First-principles data

Compound; Space group; Case; measured; Theory; Result
orthorhombic Ge6 Nb1 V2; No. 21; -; -; r2SCAN; "lattice constant a 4.872 Å; lattice constant b 8.380 Å; lattice constant c 6.631 Å; density 7.736 g/cm³; mean distance to the nearest neighbour 2.593 Å; shortest distance from V to its first shell of neighbours 2.585 Å"
Ba2BiTaO6; R-3; -; Ba2BiTaO6 (R-3): band gap 3.2 eV (film, 40 nm, optical absorption); GW (G0W0@PBE); calculated smallest direct gap 3.453 eV
cubic Al1 Co2 Si1; No. 225; in the ferromagnetic phase; -; HSE06; "density of states within about 0.4 eV of the Fermi level 0.199 states/eV per atom; spin polarisation near the Fermi level 26.21 %; shear modulus (Hill average) 113.5 GPa; Young's modulus (Hill average) 289.2 GPa; elastic constant C11 344.3 GPa; elastic constant C12 147.7 GPa"
rhombohedral Cl4 H1 K5; No. 166; -; -; PBEsol; volume 29.0 Å³/atom